Computed values

DFT-PBEsol predicts that monoclinic GaAl₃P₃Sb (space group Cm) (-2% [010] uniaxial strain) has a ΔE vs. the undeformed cell of 3.202 meV atom⁻¹ and a uniaxial stress σ (positive in tension) of -2.320 GPa.

SG4 gives tetragonal CdSc₂Ag (space group P4/mmm) an average volume per atom of 20 A^3/atom.

DFT-HSE06 predicts that orthorhombic PtGe₂ (space group Pnnm) (biaxially strained by -1% in the (001) plane) has an average volume per atom of 17 A^3/atom. Experimentally, unstrained PtGe2 (Pnnm) has a volume of 17.39 Å³/atom (diffraction).

r2SCAN+D3(BJ) gives tetragonal K₂RuO₂Cl₄ (space group I4/mmm) a formation energy from the elements of -1.5 eV/atom.

DFT-PBEsol gives triclinic BeCu₂SnSeS₃ (space group P1) a polycrystalline longitudinal elastic wave velocity v_l of 5.158 km s⁻¹, an aggregate shear-wave velocity V_S of 2.692 km s⁻¹ and an elastic-constant Debye temperature T_D of 337.8 K.

PBEsol+DMFT gives orthorhombic Ca₂NiPtIn₄ (space group Amm2) a maximum dynamically screened moment of a d shell in the paramagnetic state of 0.037 Bohr magnetons, a max. instantaneous d moment of 0.938 Bohr magnetons and a m*/m_band of 1.056.

DFT-r2SCAN gives trigonal Sn₆STe₅ (space group P3̄m1) a length of lattice vector a of 4.441 Å, a unit-cell edge length c of 21.72 Å, a mass density of 6.189 g/cm3, a mean nearest-neighbour (NN) spacing of 3.121 Å, a shortest Te–neighbor distance in the first coordination shell of 3.171 Å and a first-shell Te bond distance (max.) of 3.178 Å.

WC gives orthorhombic Hf₂TaWC₄ (space group Cmmm) (remark: doubtful: it includes the strain energy of another functional's geometry) a formation energy from the elements of -0.7 eV/atom.

DFT (LDA) predicts that tetragonal CoPt₂Sn (space group P4/mmm) (remark: not the ground state) has a net spin moment of 0.2 μB/atom.

DFT-r2SCAN gives SrCaAl2Si2O8F2 (space group C2) (-0.75% biaxial strain in the (010) plane) a first-shell Sr bond distance (max.) of 2.622 Å and a relative change in the (010) interplanar spacing of 0.359 %.

PBEsol+DMFT gives FeIr2Rh2 (space group Cm) (remark: not the ground state) a calculated bandgap energy of 0.0 eV.

DFT-HSE06 gives cubic MgYCu₂ (space group Fm3̄m) a calculated bandgap energy of 0.0 eV.

PET-OMAD-S (machine-learned potential) gives tetragonal PtPdGe₄ (space group P4/mmm) (remark: without LO-TO splitting) an ω_max(Γ) of 199 cm-1.

BEEF-vdW predicts that RbAgTiF6 (space group P312) has an elastic stiffness coefficient c33 of 17.91 GPa, an elastic stiffness coefficient c44 of 8.93 GPa, a Hill-averaged Poisson ratio of 0.345, a polycrystalline longitudinal elastic wave velocity v_l of 3.034 km s⁻¹, an aggregate shear-wave velocity V_S of 1.478 km s⁻¹ and an elastic-constant Debye temperature T_D of 182.2 K.

HISS+SOC gives cubic Ta₃Rh (space group Pm3̄n) a density of states N(E) averaged over approximately E_F ± 0.2 eV of 0.254 states/eV per atom.

SevenNet-0 (machine-learned potential) gives monoclinic In₄AlBi₃Sb₂ (space group C2) a formation energy from the elements of 0.0 eV/atom.

revTPSS predicts that monoclinic SiGe₄C (space group Cm) (remark: doubtful: it includes the strain energy of another functional's geometry) has a formation energy referenced to the Imm2 phases of Si₅C and Ge₅C of 44.12 meV atom⁻¹.

BEEF-vdW predicts that hexagonal ZrC₂ (space group P6/mmm) has an average volume per atom of 10 A^3/atom.

DFT-PBEsol predicts that monoclinic ordered Ba₀.₅Ca₀.₅Mg (space group C2/m) has a density of states N(E) averaged over approximately E_F ± 0.4 eV of 0.897 states/eV per atom.

DFT-r2SCAN gives tetragonal Mg₂CdHgSe₄ (space group I4̄) a length of lattice vector a of 6.039 Å, a unit-cell edge length c of 12.13 Å, a mass density of 5.084 g/cm3 and a mean nearest-neighbour (NN) spacing of 2.595 Å.

DFT-r2SCAN gives monoclinic MgHgZn₂Te₃Se (space group Cm) a formation energy from the elements of -0.6 eV/atom.

optB88-vdW predicts that monoclinic ordered CdBr₁.₅Cl₁.₅ (space group C2) (external pressure of 1 GPa) has an average volume per atom of 28 A^3/atom.

DFT-PBEsol predicts that hexagonal CaAu₂Al (space group P6₃/mmc) has an average volume per atom of 20 A^3/atom.

PET-OMAD-S (machine-learned potential) gives orthorhombic RbNaMgZnAs₂ (space group Pmm2) a formation energy referenced to the P4mm phases of RbNaMg₂As₂ and RbNaZn₂As₂ of -6.464 meV atom⁻¹.

PET-OMat-S (machine-learned potential) gives Cu2ZnPbS2Se2 (space group Fmm2) a formation energy from the elements of -0.3 eV/atom.

DFT-r2SCAN predicts that monoclinic MgMoO₄ (space group P2₁/c) has a formation energy from the elements of -2.4 eV/atom. In the lab, MgMoO4 (C2/m) shows a formation enthalpy of -341.2 kcal/mol (298 K, EMF).

DFT (LDA) gives tetragonal Ag₄Si (space group I4̄2m) a density of states N(E) averaged over approximately E_F ± 0.2 eV of 0.123 states/eV per atom.

DFT-r2SCAN predicts that BaMgSe2 (space group Cmcm) has a formation energy from the elements of -1.9 eV/atom.

PBEsol on HSE06 bands with spin–orbit coupling predicts that hexagonal CsAlSi (space group P6̄m2) has a direction-averaged μ_e at room temperature of 311.3 cm²/(V s), a basal-plane electron mobility at room temperature of 409.5 cm²/(V s), an electron mobility (∥ c, 300 K) of 114.8 cm²/(V s), a directionally averaged hole mobility at room temperature of 209.0 cm²/(V s), a hole mobility perpendicular to the c axis at room temperature of 254.2 cm²/(V s) and a μ_h along c at room temperature of 118.8 cm²/(V s).

AM05 predicts that tetragonal CdAg₂VS₄ (space group I4̄) (remark: doubtful: it includes the strain energy of another functional's geometry) has a formation energy from the elements of -0.4 eV/atom.

DFT-r2SCAN predicts that cubic Ba₂AlTaO₆ (space group Fm3̄m) has a CBM effective mass of 0.93 m0.

DFT-HSE06 predicts that HgMn3SeTe3 (space group P3m1) (remark: not the ground state) has a calculated bandgap energy of 0.9 eV.